DFT results

Within DFT (PBEsol), HfTiAu8Zn6 (Cmmm) (-1.2% uniaxial strain along [100]) is found to have an electronic DOS in a window of about ±0.4 eV centered on the Fermi energy of 0.449 states/eV per atom, an E_strained − E_unstrained of 0.436 meV per atom and a uniaxial tensile stress (negative in compression) of -0.431 GPa.
Within MN12-SX, C2H2Cl4 (P21/c, monoclinic) is found to have a theoretical E_g (direct) of 6.791 eV.
Cr1 Cu3 (Pmmn, orthorhombic) was studied in PBEsol+SOC (remark: not the ground state), where its electronic DOS in a window of about ±0.2 eV centered on the Fermi energy equals 0.720 states/eV per atom, its largest on-site spin moment equals 3.003 Bohr magnetons and its maximum absolute m_orb over all atomic sites equals 0.023 Bohr magnetons.
Co5 Ni3 (I-4m2, tetragonal) was studied in EAM (force field), where its cell volume per atom equals 11 Å^3/atom.
Bi1 Cu3 In1 Sn1 (R3, rhombohedral) was studied in PET-OMAD-S (machine-learned potential), where its G_Hill equals 2.84 GPa, its E_Hill equals 8.42 GPa, its C11 equals 77.46 GPa, its C12 equals 75.61 GPa, its C13 equals 68.05 GPa and its C33 equals 120.1 GPa.
C2 Si1 Ti1 (Pmm2, orthorhombic) was studied in r²SCAN+rVV10 (remark: doubtful), where its mean magnitude of the group velocity on the Fermi surface equals 5.137 10⁵ m/s.
Within MVS, Al2 Hf6 Pt1 (P-62m, hexagonal) (+0.8% uniaxial strain parallel to [1-100]) is found to have an electronic DOS in a window of about ±0.2 eV centered on the Fermi energy of 0.601 states/eV per atom.
Measurements on Gd3 O3 Sb1 (C2/m) find a = 13.272, b = 3.897, c = 11.878 Å (293 K, X-ray diffraction, on the paper's own axes). Gd3 O3 Sb1 (C2/m, monoclinic) (at 5 gigapascals) was studied in DFT (PBEsol) (remark: not the ground state), where its lattice parameter along the a axis equals 12.93 Å, its b lattice parameter equals 3.842 Å, its unit cell dimension c equals 11.53 Å, its mass per unit volume equals 8.493 g/cm^3, its average nearest-neighbor distance equals 2.336 Å and its min. Gd–1NN distance equals 2.184 Å.
Within AM05, LuNiAl2 (Cmcm) is found to have an electronic DOS in a window of about ±0.2 eV centered on the Fermi energy of 0.436 states/eV per atom.
Within DFT-LDA, In1 Mg5 Pd1 (P4/mmm, tetragonal) (remark: doubtful: it includes the strain energy of another functional's geometry) is found to have a ΔE_f of -0.3 eV atom⁻¹.
Within DFT-LDA, Ge2 Ni1 Pd1 Pt2 (P-4m2, tetragonal) is found to have an electronic DOS in a window of about ±0.2 eV centered on the Fermi energy of 0.182 states/eV per atom.
Within r2SCAN meta-GGA, Be1 Hg3 S4 (P-43m, cubic) (biaxial ε_∥ = +2.4%, (001) plane) is found to have a cell volume per atom of 23 Å^3/atom.
Within CHGNet 0.3.0 (machine-learned potential), Ba1 P1 Ru2 Si1 (I4mm, tetragonal) (-2% uniaxial strain parallel to [001]) is found to have an E_strained − E_unstrained of 0.962 meV per atom and a uniaxial tensile stress (negative in compression) of -0.678 GPa.
Within r²SCAN+rVV10, Au1 Pd2 Te6 (P-31m, trigonal) (biaxial ε_∥ = +1.2%, (0001) plane) is found to have an electronic DOS in a window of about ±0.2 eV centered on the Fermi energy of 0.501 states/eV per atom, an E_strained − E_unstrained of 2.501 meV per atom and an average in-plane stress (tensile positive) of 1.394 GPa.
Within DFT (PBEsol), TiSn3O8 (Immm) (-2% biaxial strain in the (001) plane) is found to have a cell volume per atom of 11 Å^3/atom.
Within DFT (PBEsol), Li2 Si1 Te3 (Imm2, orthorhombic) (remark: without LO-TO splitting) is found to have a highest optical phonon frequency at Γ of 392 cm^-1.
Within r2SCAN meta-GGA, Zr5Se4 (I4/m) (-2% uniaxial strain along [110]) is found to have a theoretical bandgap energy of 0.0 eV.
Within DSH, ordered LiHf0.5Zr1.5N3 (Cm, monoclinic) (at 6 gigapascals) is found to have a theoretical bandgap energy of 3.0 eV.
Hf1 Ta1 Y2 Zn12 (P-6m2, hexagonal) was studied in OFR2, where its electronic DOS in a window of about ±0.4 eV centered on the Fermi energy equals 0.414 states/eV per atom.
Rh1 Sn2 (I4/mcm, tetragonal) (biaxial ε_∥ = +2%, (001) plane) was studied in DFT (PBEsol) (remark: doubtful), where its E_strained − E_unstrained equals 10.27 meV per atom.
Mn1 Pd6 Ta1 (P4/mmm, tetragonal) (at 10 gigapascals) was studied in DFT (PBEsol), where its net magnetization equals 0.6 μB per atom.
Within MACE-MPA-0 (machine-learned potential), Cu1 Mg1 Mn1 Pt1 (F-43m, cubic) (remark: not the ground state; without LO-TO splitting) is found to have a highest optical phonon frequency at Γ of 288 cm^-1.
Al3 Co6 Mo1 Ta2 (P4/mmm, tetragonal) was studied in DFT-LDA, where its electronic DOS in a window of about ±0.4 eV centered on the Fermi energy equals 0.693 states/eV per atom.
Mg5 Nb1 O6 (C2/m, monoclinic) was studied in PET-OMat-S (machine-learned potential), where its G_Hill equals 70.51 GPa, its E_Hill equals 181.8 GPa, its ν_VRH equals 0.290, its polycrystalline P-wave velocity equals 7.553 km s⁻¹, its aggregate shear-wave velocity V_S equals 4.111 km s⁻¹ and its Debye temperature from elastic constants equals 627.6 K.